First-principles data

[r2SCAN] merenskyite (palladium ditelluride), at a pressure of 1.5 GPa: density of states within about 0.2 eV of the Fermi level = 0.464 states/eV per atom, mean Fermi velocity = 6.809 10⁵ m/s, melting point = 1017 K; vs measured: PdTe2 (P-3m1) at ambient pressure: melting point 1025 K
[r2SCAN] BeAl2P2S (P-6m2): volume = 18.6 Å³/atom
[PBEsol] Na2HCl (R-3m, #166), under biaxial strain of -0.8% in the (0001) plane: lowest optical phonon at the zone centre (negative if imaginary) = 127.8 cm⁻¹, mean electronic relative permittivity = 2.866
[PBE] Na2SrSnO4 (P-6m2), +1.6% uniaxial strain along [0001]: volume = 16.7 Å³/atom
[rev-vdW-DF2] manganese phosphorus triselenide (C2/m, #12), keeping the MnPS3 lattice: mean distance to the nearest neighbour = 2.292 Å, mean distance from the Se site to its first shell of neighbours = 2.224 Å
[MACE-MPA-0 (machine-learned potential)] SmAuSi (P4/nmm, #129): shear modulus (Hill average) = 41.47 GPa, Young's modulus (Hill average) = 106.9 GPa, elastic constant C11 = 130.4 GPa, elastic constant C12 = 48.12 GPa, elastic constant C13 = 64.44 GPa, elastic constant C33 = 148.1 GPa
[LDA] Nb5N6 (P6_3/mcm, #193), (11-20) in-plane biaxial strain of +3%, no out-of-plane cell relaxation: mean distance to the nearest neighbour = 2.156 Å, shortest distance from Nb to its first shell of neighbours = 2.145 Å, longest distance from Nb to its first shell of neighbours = 2.214 Å
[SevenNet-l3i5 (machine-learned potential)] IrNi5Cu2Al8 (Cmmm, #65): shear modulus (Hill average) = 31.78 GPa, Young's modulus (Hill average) = 89.30 GPa, Poisson's ratio (Hill average) = 0.405, longitudinal speed of sound in a polycrystal = 5.393 km/s, transverse speed of sound in a polycrystal = 2.156 km/s, elastic Debye temperature = 312.6 K
[rev-vdW-DF2] ZrPtS4 (P2/m, #10), under biaxial strain of +0.75% in the (100) plane: hole mass (harmonic mean over directions) = 0.568 m_e, energy relative to the unstrained cell = 0.897 meV/atom, mean in-plane stress, positive in tension = 1.011 GPa
[LDA] PbZrO2Se (P4mm), +1% biaxial strain in the (100) plane: mean electron effective mass = 0.63 m_e
[PBEsol] Zr3MoC4 (C2/m, #12), +1.5% [001] uniaxial strain: longest distance from C to its first shell of neighbours = 2.364 Å, mean transverse strain = -0.337 %
[PBE+D4] In2AsSb (P3m1): volume = 32.0 Å³/atom
[vdW-DF] Sc2Ge2Te5 (P-3m1, #164) (remark: doubtful): mean electron effective mass = 0.55 m_e
[PBE+U] Sr2Mn2O5 (Pbam), +1.5% biaxial strain in the (010) plane, other dimensions held (remark: not the ground state): net magnetic moment = 0.89 μB/atom
[RPBE] Zr2NCl (P-6m2, #187): density of states within about 0.2 eV of the Fermi level = 0.369 states/eV per atom, mean Fermi velocity = 3.946 10⁵ m/s
[PBEsol] ZrO2 (P42/nmc), +1.2% biaxial strain in the (001) plane: lowest optical phonon at the zone centre (negative if imaginary) = 87.34 cm⁻¹